Computed values

orthorhombic TaReSi (Ima2) by DFT (r2SCAN) -> B_0 274 GPa
CaH2P4O12 (P21/c) by DFT (r2SCAN) -> B_0 37 GPa
monoclinic Sc2Co2Sn2C (C2/m) by DFT (r2SCAN) -> B_0 98 GPa
Mn2V2O7 (P21/c) by r²SCAN+U -> B_0 86 GPa
CaPt5P (P4/mmm) by DFT (r2SCAN) -> B_0 188 GPa
tetragonal Ba3CaF8 (I4/mmm) by DFT (r2SCAN) -> B_0 66 GPa
TiTe2 (P63mc) by r²SCAN+rVV10 -> B_0 29 GPa [measured: TiTe2 (1T, CdI2-type trigonal, P-3m1): bulk modulus 28.6 GPa (powder, high-pressure synchrotron XRD)]
Hf2Ru3Al (P4/mmm) by DFT (r2SCAN) -> B_0 212 GPa
Cu2ZrTeS2 (C2/m) by DFT (r2SCAN) -> B_0 37 GPa
hexagonal Mg3NiIn3Ge2 (P-62m) by DFT (r2SCAN) -> B_0 67 GPa
tetragonal MgCd2ZnSe4 (I-4) by r²SCAN+rVV10 -> B_0 56 GPa
rhombohedral NiSnF6 (R-3) by r²SCAN+U -> B_0 30 GPa
hexagonal Y5ScIn3 (P-62m) by DFT (r2SCAN) -> B_0 58 GPa
hexagonal NdCuIn (P-62m) by DFT (r2SCAN) -> B_0 75 GPa
tetragonal WPt6Ag (P4/mmm) by DFT (r2SCAN) -> B_0 251 GPa
orthorhombic Y6AuZn5 (Cmmm) by DFT (r2SCAN) -> B_0 70 GPa
hexagonal KZnSb (P-6m2) by r²SCAN+rVV10 -> B_0 30 GPa
triclinic K2B4O7 (P-1) by DFT (r2SCAN) -> B_0 48 GPa
orthorhombic ZrRuRhZn (Pmmm) by DFT (r2SCAN) -> B_0 192 GPa
tetragonal TiZn2Ge (P4/mmm) by DFT (r2SCAN) -> B_0 118 GPa
rhombohedral ScVN2 (R-3m) by DFT (r2SCAN) -> B_0 239 GPa
B2 ErZn (Pm-3m) by DFT (r2SCAN) -> B_0 71 GPa
hexagonal CaCdSn (P-62m) by DFT (r2SCAN) -> B_0 48 GPa
orthorhombic Ca3Pd3Zn (Cmcm) by DFT (r2SCAN) -> B_0 62 GPa
tetragonal ZrRu2P2 (I4/mmm) by DFT (r2SCAN) -> B_0 226 GPa
monoclinic Cs2Na2ThO4 (C2/m) by DFT (r2SCAN) -> B_0 41 GPa
tetragonal YMg4Pt5 (P4/mmm) by DFT (r2SCAN) -> B_0 127 GPa
TaV2Mo2 (R-3m) by DFT (r2SCAN) -> B_0 224 GPa
tetragonal CeCo2Si2 (I4/mmm) by DFT (r2SCAN) -> B_0 129 GPa
orthorhombic Cu2MnSe4 (Imma) by DFT (r2SCAN) -> B_0 67 GPa
tetragonal PtSi (I4/mcm) by DFT (r2SCAN) -> B_0 137 GPa
cubic La4AgIn12 (Im-3m) by DFT (r2SCAN) -> B_0 59 GPa